Crystal; Space group; System; Theory; Remark; Result; expt.
α-Fe; -; (001)-oriented surface, 5.6 Å film; AM05; -; E_vac − E_F 3.65 eV; work function = 4.4 eV ((001) face, approximate value)
BiSi2NbO8; I-4m2; (100) surface, 10.3 Å film; PBE0@PBE; -; computed direct gap E_g,dir 4.092 eV; -
PbBr2; P-3m1, #164; -; MACE-MPA-0 (machine-learned potential); doubtful: it includes the strain energy of another functional's geometry; ΔH_f -1.08 eV per atom; PbBr2 (orthorhombic, Pnma): formation enthalpy = -0.9628 eV/atom (298 K)
B2 AlCo; -; -; optB88-vdW; -; computed E_g 0.00 eV; band gap = 0 eV (metallic, no gap)
W3MoS6O2; Cm; -; PBE+D3(BJ); -; "hole effective mass m_h* harmonically averaged over directions 0.698 m₀; W3MoS8–W3MoO8 mixing energy (Imm2 endmembers as reference) 57.44 meV atom⁻¹"; -
Cd2HgSe3; P3m1, #156; -; PET-OMat-S (machine-learned potential); -; "second-order elastic constant C44 13.02 GPa; Hill-averaged Poisson ratio 0.345; longitudinal wave velocity of the polycrystalline aggregate 3.227 km/s; shear sound speed (polycrystalline) 1.569 km/s; Θ_D (elastic) 168.5 K"; -
WTi3O8; Cmmm, #65; vanadium incorporated on the Ti sublattice (site 1 of 2), 1 in 6; LDA; doubtful: it includes the strain energy of another functional's geometry; ΔE_sub 1.91 eV; -
TaW2N3; P-6m2, #187; V_Ta⁰, 24-atom cell; PBE; -; "average outward displacement of the defect's nearest neighbors 0.076 Å; largest displacement of a host atom 0.098 Å"; -
WO2; -; P_O in a sheet, 4.17% P; HSE06; doubtful; E_vac − E_F 7.32 eV; -
Zn2C; P42/mnm, #136; (001)-oriented surface, 8.2 Å film; PBEsol+D3(BJ); -; electronic density of states near the Fermi level (within about 0.2 eV) 0.230 states/eV per atom; -
W2CTa; R-3m, #166; In_Ta, 1 in 7; SevenNet-l3i5 (machine-learned potential); -; ΔE_sub 0.99 eV; -
CdZnSe2; R3m, #160; In_Zn, 1 in 7; PET-OMAD-S (machine-learned potential); -; ΔE_sub 0.58 eV; -
t-ZrO2; -; (100)-oriented surface, 9.0 Å film; BLYP; doubtful: it includes the strain energy of another functional's geometry; specific surface energy 1.18 J/m²; ZrO2 (tetragonal, P42/nmc): mean surface energy = 0.9 J/m² (nanostructure, surface enthalpy, nanocrystalline samples, area from XRD crystallite size, oxide melt solution calorimetry)
orthorhombic tridymite (SiO2); C2221, #20; (110)-oriented surface, 8.8 Å film; HSE06@PBE; -; computed direct gap E_g,dir 4.574 eV; bulk SiO2 (P42/mnm): optical gap = 8.75 eV (single crystal, 290 K, optical absorption threshold)
epsilon-InSe; -; -; r²SCAN+rVV10; doubtful: it includes the strain energy of another functional's geometry; ΔH_f -0.65 eV per atom; InSe (phase not stated): formation enthalpy = -28.2 kcal/mol (298 K, combustion calorimetry)
AlIn3AsSb3; Amm2, #38; -; PET-OMAD-S (machine-learned potential); -; "G_VRH 21.72 GPa; Hill-averaged Young's modulus 56.00 GPa; ω_max(Γ) of the simulation cell 288.4 1/cm; Al4AsSb3–In4AsSb3 mixing energy (Amm2 endmembers as reference) 18.98 meV atom⁻¹; Hill-averaged Poisson ratio 0.289; empirical-model Hv 3.279 GPa"; -